First-principles data

Calculations on InGaS2Se (Cmc21) (-2.25% uniaxial strain along [010]) with GW (G0W0 from r²SCAN) yield a calculated direct band gap of 2.601 eV.
Calculations on Ge3C (R-3m, #166) with DFT-LDA yield an electronic DOS in a window of about ±0.2 eV centered on the Fermi energy of 0.085 states/eV per atom.
With BEEF-vdW, we obtain for the cesium gold bromide Cs2AuBr (P4/mmm, #123) a volume of 45.0 Å^3/atom.
With AM05, we obtain for La7In intermetallic (Fm-3m, #225) (uniaxial strain ∥ [110]: +1.5%) a calculated Eg of 0.00 eV.
With optB88-vdW, we obtain for CsCaH2F (P4/mmm, #123) a calculated Eg of 3.18 eV.
Calculations on 27R-carborundum ((0001) in-plane biaxial strain of +0.8%) with r2SCAN meta-GGA yield a calculated Eg of 2.37 eV. Experimentally, unstrained SiC (4H polytype, P63mc) has a band gap of 3.26 eV.
With r2SCAN meta-GGA, we obtain for rhombohedral BaTiO3 (R3m) (+1.6% biaxial strain in the (0001) plane) an a-axis lattice constant of 5.771 angstrom, a length of lattice vector c of 6.967 angstrom, a volumetric mass density of 5.781 g/cm^3, a mean NN distance of 2.049 angstrom, a min. Ba–1NN distance of 2.781 angstrom and a distance from barium to the furthest atom in its first coordination sphere of 2.940 angstrom. When unstrained BaTiO3 (R3m) is measured, a = 5.655, c = 6.953 Å (diffraction). When unstrained BaTiO3 (phase II) is measured, the density is 6.02 g/cm³ (calculated density, as from X-ray cell).
Calculations on ZrTiSe4 (P2/m) with vdW-DF3-opt2 yield a ΔHf of -1.24 eV per atom.
With DFT (PBEsol), we obtain for CaMg7SeSTe6 (Pm, #6) (remark: doubtful: the cell and its end members may not have kept one structure) a mixing enthalpy with respect to Pm Mg8SeSTe6 and Pm Ca8SeSTe6 of 24.89 meV per atom.
With mTASK, we obtain for A15 elemental iron (Pm-3n, #223) ((001) in-plane biaxial strain of +2.4%) a net spin moment of 2.90 μB/atom. In the lab, unstrained Fe (Im-3m) shows a saturation moment per atom of 2.2 μB (bulk).
With r2SCAN meta-GGA, we obtain for the strontium bismuth zirconium oxide SrBi2ZrO6 (R3, #146) (under an applied pressure of 4 GPa) a (V − V0)/V0 of -5.052 %.
With DFT (PBEsol), we obtain for YNbO4 (P2/c) a bulk modulus K of 161 GPa.
With r²SCAN+rVV10, we obtain for Sc2S2Te (R3m, #160) a min. optical phonon freq. at Γ (imag. as negative) of 71.66 cm-1.
Calculations on Ta2Rh2In (I4/mmm) with DFT (PBEsol) (remark: without LO-TO splitting) yield a highest phonon wavenumber at q = 0 (without LO–TO splitting) of 201 cm-1.
Calculations on LaAlO3 (lanthanum aluminum oxide) (Imma, #74) with HSE06 hybrid DFT yield a calculated Eg of 5.22 eV. As measured, LaAlO3 (perovskite, R-3c) has a band gap of 5.6 eV.
Calculations on the lutetium copper tin sulfide LuCuSnS3 (P21/m, #11) with r2SCAN meta-GGA yield a me* of 0.51 m_0.
Calculations on WMoRhAl9 intermetallic (P312, #149) with DFT (PBEsol) yield an elastic constant C33 of 271.9 GPa, an elastic constant C44 of 93.12 GPa, an isotropic Poisson ratio (VRH) of 0.264, a longitudinal sound speed in the polycrystalline material of 6.570 km/s, a vt (polycrystal) of 3.719 km/s and a Debye temperature ΘD from the average sound velocity of 500.6 K.
Calculations on CuAg2C3N3S3 (Cm, #8) with HSE06 hybrid DFT yield a largest normal-mode wavenumber at the simulation cell's Brillouin-zone center of 2268 cm-1 and a mixing enthalpy with respect to R3m CuCNS and R3m AgCNS of 3.088 meV per atom.
Calculations on Mo2CuRh (Pmm2) with DFT (PBEsol) yield a ΔHf of 0.01 eV per atom.
With r2SCAN meta-GGA, we obtain for the zinc gallium indium oxide Zn2Ga3InO8 (R-3m, #166) a static εr of 11.1.
Calculations on W2AlC (P63/mmc) with mBEEF yield a volume of 12.9 Å^3/atom.
With r2SCAN meta-GGA, we obtain for HfPSe (Immm, #71) an electronic DOS in a window of about ±0.2 eV centered on the Fermi energy of 0.173 states/eV per atom.
Calculations on RbNaH2I4 (I222, #23) with DFT (PBEsol) yield a calculated Eg of 3.61 eV.
With SevenNet-0 (machine-learned potential), we obtain for the cesium lithium manganese telluride CsLiMnTe2 (I-4m2, #119) ((001) in-plane biaxial strain of -0.8%) (remark: not the ground state; without LO-TO splitting) a highest phonon wavenumber at q = 0 (without LO–TO splitting) of 262 cm-1.
With HISS+SOC, we obtain for D022 TaAl3 (I4/mmm) (+1% biaxial strain in the (001) plane) a calculated Eg of 0.00 eV. In the lab, unstrained TaAl3 (I4/mmm) shows a band gap of 0 eV (metallic, no gap).
Calculations on the cesium rubidium gallium fluoride Cs2RbGaF6 (R-3, #148) with SCAN+rVV10 (remark: doubtful) yield a calculated direct band gap of 7.193 eV.
Calculations on Cd3HgSTe3 (Pm) with PET-OMat-S (machine-learned potential) yield a volume of 33.7 Å^3/atom.
With GFN1-xTB (tight binding), we obtain for Sn2GeSi (Pmm2) (+0.75% biaxial strain in the (001) plane) a volume of 27.8 Å^3/atom.
With HSE06 hybrid DFT, we obtain for Ta3Ti3Ge2Si (P-62m) an electronic DOS in a window of about ±0.2 eV centered on the Fermi energy of 0.398 states/eV per atom.
With PBEsol+D3(BJ), we obtain for Ag2CdGeS4 (I-42m, #121) (uniaxial strain ∥ [100]: -2%) a volume of 21.9 Å^3/atom.
With PBEsol+DMFT, we obtain for Ni2C (Pnnm) a maximum long-time d-shell magnetic moment in the paramagnetic phase of 0.034 Bohr magnetons, a maximum instantaneous local moment of a d shell of 1.081 Bohr magnetons and a mass enhancement factor of 1.199.
With r²SCAN0, we obtain for the lithium zinc gallium sulfide LiZn2GaS4 (I-42m, #121) (under an applied pressure of 5 GPa) a calculated direct band gap of 5.140 eV.